Computed values

At the AM05 level, rhombohedral In5P4As (R3m, No. 160) shows a calculated band-gap energy of 0.2 eV.

According to DFT (PBE), the tetragonal Fe6AlAsN2 (100) surface (I-42m, No. 121) (10.4 Å film) has a calculated band-gap energy of 0.0 eV.

At the hybrid DFT (HSE06) level, SnBiSbTe4 (R3m) shows a calculated band-gap energy of 0.5 eV.

According to DFT (r2SCAN), the orthorhombic W2Mo (110) surface (Cmme, No. 67) (5.1 Å film) has a calculated band-gap energy of 0.0 eV.

According to GW (G₀W₀@PBE), ilmenite-type LiNbO3 (R-3) has a calculated band-gap energy of 5.7 eV. Experiment gives LiNbO3 (R3c) a band gap of 3.97 eV (optical absorption edge).

According to DFT (PBE), tetragonal La2PN (P4/mmm, No. 123) has a calculated band-gap energy of 0.0 eV.

At the HSE06@PBE level, a nanosheet of hexagonal MoSSe (P6_3mc, No. 186) (2 layers) shows a calculated band-gap energy of 1.4 eV. In experiments on MoSSe (P3m1), the optical gap is 1.68 eV (film, 1 layer, photoluminescence).

At the DFT (PBEsol) level, tetragonal KO4Br (I4_1/a, No. 88) shows a calculated band-gap energy of 3.0 eV.

According to DFT (PBEsol), the (100) surface of RhO2 (P42/mnm) (6.7 Å film) has a calculated band-gap energy of 0.0 eV.

At the DFT (PBE) level, the monoclinic SnGeSb2Te5 (010) surface (Cm, No. 8) (6.2 Å film) shows a calculated band-gap energy of 0.7 eV.

According to HSE06@PBE, a nanosheet of trigonal WSeTe (P-3m1, No. 164) (3 layers) has a calculated band-gap energy of 1.2 eV.

According to DFT (r2SCAN), the rhombohedral Nb4C3 (11-20) surface (R-3m, No. 166) (4.7 Å film) has a calculated band-gap energy of 0.0 eV.